NaSbO3 (Pm-3m)
functional: DFT (PBE)
density of states within about 0.4 eV of the Fermi level: 0.053 states/eV per atom

WSiC2 (P63mc), (11-20) surface, 7.7 Å film
functional: DFT (PBEsol)
mean distance to the nearest neighbour: 1.893 Å
distance between the film's outermost nuclei: 6.383 Å
shortest distance between two atoms: 1.806 Å

WMoS3Se (Cm)
functional: vdW-DF-cx
calculated smallest direct gap: 1.540 eV

ordered GaSe0.5S0.5 (P-3m1), ultrathin sheet, 2-layer stack
functional: DFT-LDA
ionization potential: 5.99 eV

CdHgSeTe (R3m), (11-20) surface plane, slab thickness = 8.9 Å
functional: HSEsol
electron affinity: 4.11 eV

CoPdNi, film with its surfaces parallel to the (11-20) planes, roughly 8 Å in thickness, outermost Pd sites occupied by In
functional: DFT (PBEsol)
density of states within about 0.2 eV of the Fermi level: 1.239 states/eV per atom
spin polarisation near the Fermi level: -65.39 %
largest spin moment on one atom: 1.847 μB

CoFe2O4 (Fd-3m)
functional: PBE+U
magnetic moment: 1.86 μB/atom
experimental value: saturation moment per atom 0.529 μB (spinel, 0 K)

sphalerite-type CdTe, (110) surface plane, slab thickness = 4.7 Å
functional: HSE06@PBE
electron affinity: 3.21 eV
experimental value: CdTe (F-43m): electron affinity 4.28 eV